gamma-copper iodide in F-43m, No. 216 | RPBE | orientation-averaged shear modulus G 14.0 GPa | polycrystalline elastic modulus E 36.5 GPa | orientation-averaged Poisson's ratio 0.303 | elastic stiffness coefficient c11 42.0 GPa | elastic stiffness coefficient c12 25.4 GPa | elastic stiffness coefficient c13 25.4 GPa [experiment: C11 45.1 GPa (sphalerite), C12 30.7 GPa (sphalerite)]
beta-NaFeO2-type lithium gallium sulfide | LAK | unit cell dimension a 6.587 angstrom | lattice parameter b 7.881 angstrom | length of lattice vector c 6.294 angstrom [experiment: a = 6.519, b = 7.872, c = 6.238 Å (diffraction, on the paper's own axes)]